Task: estimate the DFT-LDA result for Cd2BiAsSe6 (P31m) (using the Cd2BiAsTe6 cell parameters).
Answer: calculated band gap 0.0 eV

Q: What does r2SCAN meta-GGA give for Pb2SiC (R3m)?
A: The calculated band gap is 0.0 eV.

Task: estimate the WC result for a sheet of SnSe (+3% biaxial strain in its plane) (remark: doubtful: the k-points may have missed a band edge, or a crossing of bands).
Answer: calculated band gap 1.0 eV

Q: What does DFT (PBEsol) give for LaAlTa2Se8 (C2)?
A: The calculated band gap is 0.2 eV.

Q: What does GW (G0W0@PBE) give for HfZrO4 (P-4m2) (-1% biaxial strain in the (001) plane)?
A: The calculated band gap is 6.0 eV.

Q: What does HSE06@PBE give for CdGeO2 (Pnma)?
A: The calculated band gap is 2.6 eV.

Q: What does DFT (PBE) give for VTa2NbN4 (P3m1) (pressurized to 4.5 GPa)?
A: The calculated band gap is 0.0 eV.

Task: estimate the DFT-LDA result for Sn2ScTaO6 (Pmm2).
Answer: calculated band gap 1.6 eV

When ZnSnO3 (phase not stated) is measured, the band gap is 3.5 eV (1e+20 carriers per cm³).
Q: What does HSE06@PBE give for ZnSnO3 (C2/m) (shear strain of +2.25% between the [100] and [010] directions)?
A: The calculated band gap is 2.3 eV.

Task: estimate the GW (G0W0@PBE) result for antifluorite Li2S (Fm-3m) (+1% biaxial strain in the (001) plane).
Answer: calculated band gap 4.9 eV

Task: estimate the PBE+D3 result for SnSi3O8 (Immm) (+1.5% biaxial strain in the (010) plane).
Answer: calculated band gap 3.1 eV

Task: estimate the HSE06 hybrid DFT result for TiSiO4 (Cmmm).
Answer: calculated band gap 2.6 eV

Task: estimate the DFT (PBE) result for SnGeSi6 (P1) (P1 order with 56% unlike pairs).
Answer: calculated band gap 0.3 eV

Q: What does HSE06 hybrid DFT give for a sheet of SnSiS2Se2?
A: The calculated band gap is 0.9 eV.

Q: What does r²SCANh give for Zn2SbI (P3m1)?
A: The calculated band gap is 0.3 eV.

Task: estimate the DFT (PBE) result for WPt3 (I4/mmm).
Answer: calculated band gap 0.0 eV

Task: estimate the DFT-LDA result for cubic perovskite CsCaF3 (Pm-3m).
Answer: calculated band gap 7.3 eV

Task: estimate the HSE06@PBE result for KAgTa2O6 (R32).
Answer: calculated band gap 4.0 eV

Q: What does r2SCAN meta-GGA give for HfNb2N3 (C2/m)?
A: The calculated band gap is 0.0 eV.

In experiments on GaTe0.5Se0.5 (alloy, monoclinic, C2/m), the band gap is 1.8 eV (nanostructure, photoluminescence).
Task: estimate the HSE06@PBE result for Ga2TeSe (P3m1) (+0.8% [11-20] uniaxial strain).
Answer: calculated band gap 0.5 eV

Q: What does PBE+rVV10L give for TaMoS3Se (P3m1)?
A: The calculated band gap is 0.0 eV.

Q: What does HSE06 hybrid DFT give for Cd3SeTe2 (P3m1)?
A: The calculated band gap is 1.3 eV.

When InBr (Cmcm) is measured, the band gap is 2.13 eV (an indirect exciton gap, at 2 K, by wavelength-modulated absorption, on a single crystal).
Task: estimate the PBE0 result for InBr (Pm-3m).
Answer: calculated band gap 2.4 eV

Task: estimate the HSE06@PBE result for edgarbaileyite (Hg6Si2O7) ((010) biaxial strain, ε = -2%).
Answer: calculated band gap 2.3 eV